{"compound": "tetragonal TaPtAl", "space_group": "No. 107", "method": "r²SCAN", "lattice parameter along the a axis [Å]": 2.889, "cell length c [Å]": 11.14, "volumetric mass density [g/cc]": 14.39, "average nearest-neighbour interatomic distance [Å]": 2.674}
{"compound": "rhombohedral Sc2YAl2N5", "space_group": "No. 160", "method": "HISS", "V/N [Å³ per atom]": 11}
{"compound": "tetragonal ZnAl2S4", "space_group": "No. 111", "method": "MACE-MPA-0 (machine-learned potential)", "remark": "without LO-TO splitting", "highest phonon wavenumber at q = 0 (without LO–TO splitting) [1/cm]": 447}
{"compound": "L12 ZrPt3", "space_group": "Pm-3m", "system": "-1.5% biaxial strain in the (001) plane", "method": "MS-B86bl", "electronic DOS in a window of about ±0.2 eV centered on the Fermi energy [states/eV per atom]": 0.115, "strain energy per atom [meV/atom]": 9.229, "average in-plane stress (σ_xx + σ_yy)/2 (tensile > 0) [GPa]": -6.329}
{"compound": "orthorhombic MgZn2O3", "space_group": "No. 71", "method": "DD-r²SCANH", "computed lowest direct bandgap [eV]": 5.163, "measured": "MgZn2O3 (alloy, P63mc): band gap 3.99 eV (film, optical transmission)"}
{"compound": "tetragonal PdAg8", "space_group": "No. 139", "method": "MACE-MPA-0 (machine-learned potential)", "formation energy from the elements [eV atom⁻¹]": 0.0}
{"compound": "B3 AlSb", "system": "under biaxial strain of +2.4% in the (110) plane", "method": "DFT-LDA", "V/N [Å³ per atom]": 29, "measured": "unstrained AlSb (F-43m): volume 28.86 Å³/atom (diffraction)"}
{"compound": "W2AlC", "space_group": "P63/mmc", "system": "-2.25% biaxial strain in the (10-10) plane, other dimensions held", "method": "mBEEF", "electronic DOS in a window of about ±0.2 eV centered on the Fermi energy [states/eV per atom]": 0.521, "strain energy per atom [meV/atom]": 24.75, "average in-plane stress (σ_xx + σ_yy)/2 (tensile > 0) [GPa]": -14.31}
{"compound": "orthorhombic ordered InP0.75Sb0.25", "space_group": "No. 25", "method": "PET-OMat-S (machine-learned potential)", "V/N [Å³ per atom]": 29}
{"compound": "trigonal BaLaAg2Sb2", "space_group": "No. 164", "method": "rSCAN", "remark": "doubtful: it includes the strain energy of another functional's geometry", "formation energy from the elements [eV atom⁻¹]": -0.9}
{"compound": "Pb3CdSe2Te2", "space_group": "R-3m", "method": "rev-vdW-DF2", "remark": "doubtful", "electron band mass [m_e]": 0.18}
{"compound": "YScPtPd", "space_group": "F-43m", "method": "HSE", "V/N [Å³ per atom]": 20}
{"compound": "rhombohedral LiClF2", "space_group": "No. 166", "method": "r²SCAN", "electron band mass [m_e]": 0.95}
{"compound": "scheelite-type CaMoO4", "method": "HSE", "computed energy band gap [eV]": 4.9, "measured": "band gap 4.76 eV (single crystal, optical absorption edge)"}
{"compound": "orthorhombic MgCd2Zn2S5", "space_group": "No. 44", "system": "under biaxial strain of -0.5% in the (001) plane", "method": "r²SCAN", "V/N [Å³ per atom]": 22}
{"compound": "tetragonal MgBeGe2As4", "space_group": "No. 82", "method": "BEEF-vdW", "V/N [Å³ per atom]": 23}